| formula | space group | case | functional | remark | result | experiment |
|---|---|---|---|---|---|---|
| B1 strontium oxide | - | uniaxial strain ε = -1% along [001] | SCAN | - | volume 17 Å³ per atom | unstrained SrO (Fm-3m): volume = 14.99 Å³/atom (diffraction) |
| K2TaNbO6 | Pm | - | DFT-r2SCAN | - | calculated smallest direct gap 2.584 eV | - |
| Hg2SSe | Cm | +2.4% biaxial strain in the (010) plane, other dimensions held | Stillinger-Weber (force field) | - | energy relative to the unstrained cell 12.30 meV/atom; mean in-plane stress, positive in tension 2.962 GPa | - |
| Mo2Ni3Ag3 | Pm | - | PET-OMat-S (machine-learned potential) | - | energy of formation 0.4 eV per atom | - |
| P-gold(I) bromide | - | - | PBE+D3(BJ) | - | mean electron mass 0.72 electron masses | - |
| ordered Mg0.75Hg0.25Se0.25Te0.75 | R3m | - | PET-OMat-S (machine-learned potential) | without LO-TO splitting | top optical phonon 269 cm⁻¹ | - |
| NiCu2 | Fm-3m | - | MACE-MPA-0 (machine-learned potential) | - | longitudinal speed of sound in a polycrystal 3.821 km/s; transverse speed of sound in a polycrystal 0.946 km/s; elastic Debye temperature 133.2 K | - |
| NaMgBi | P4/nmm | - | DFT-PBEsol | - | lowest optical phonon at the zone centre (negative if imaginary) 54.96 cm⁻¹ | - |
| Al4PSb3 | Pmm2 | - | DFT-PBE | - | calculated band gap 0.6 eV | - |
| LaTl3 | Pm-3m | cell parameters taken from LaIn3 | LDA+SOC | - | density of states within about 0.2 eV of the Fermi level 0.551 states/eV per atom | - |
| CdZn2Se3 | Cc | - | DFT-PBE | - | density 5.210 g/cm³; mean distance to the nearest neighbour 2.513 Å; lattice constant a 7.205 Å; lattice constant b 12.52 Å; lattice constant c 7.188 Å; β of the conventional cell 109.2 ° | - |
| boron antimonide (BSb) | F-43m | - | DFT-r2SCAN | - | volume 18 Å³ per atom | - |
| mercurous chloride (HgCl) | Pm-3m | - | r2SCAN+rVV10 | - | volume 23 Å³ per atom | HgCl (I4/mmm): volume = 27.35 Å³/atom (diffraction) |
| palladium (Pd) | Fm-3m | - | TPSS | - | density of states within about 0.2 eV of the Fermi level 2.138 states/eV per atom; mean Fermi velocity 2.870 10⁵ m/s | - |
| TaMnRuAl | F-43m | ε_biax = -1% in the (001) plane | vdW-DF-cx | - | density of states within about 0.2 eV of the Fermi level 0.850 states/eV per atom; mean Fermi velocity 2.282 10⁵ m/s; spin polarisation near the Fermi level -73.48 %; largest spin moment on one atom 0.856 μB; energy relative to the unstrained cell 3.292 meV/atom; mean in-plane stress, positive in tension -3.786 GPa | - |
| CsLiNiF6 | F-43m | - | mBJ | - | mean electron mass 7.57 electron masses | - |
| ordered Ba0.5Sr0.5Cd5 | P6/mmm | - | DFT-PBEsol | - | density of states within about 0.4 eV of the Fermi level 0.411 states/eV per atom | - |
| ordered Hf0.5Zr0.5S2 | P-3m1 | uniaxial ε_[1-100] = -2.4%, ε_⊥ = 0 | PBE+D3(BJ) | - | mean electron mass 0.49 electron masses | - |
| FeCu3 | P4/mmm | - | PET-OMat-S (machine-learned potential) | doubtful | energy of formation 0.2 eV per atom | - |
| ordered Cd0.5Zn0.5SnO3 | R3 | - | DFT-PBEsol | - | hole mass (harmonic mean over directions) 2.537 m_e | - |
| KLaHfRuO6 | F-43m | - | DFT-PBEsol | - | net moment 0.2 μB per atom | - |
| Mg3Sn | Pm-3m | - | MS2 | - | density of states within about 0.2 eV of the Fermi level 0.403 states/eV per atom | - |
| LuInGa2O6 | P-3m1 | - | DFT-r2SCAN | doubtful: it includes the strain energy of another functional's geometry | energy of formation -2.5 eV per atom | - |
| ZnPbCl6 | R-3 | - | MACE-MPA-0 (machine-learned potential) | - | lowest optical phonon at the zone centre (negative if imaginary) 53.78 cm⁻¹ | - |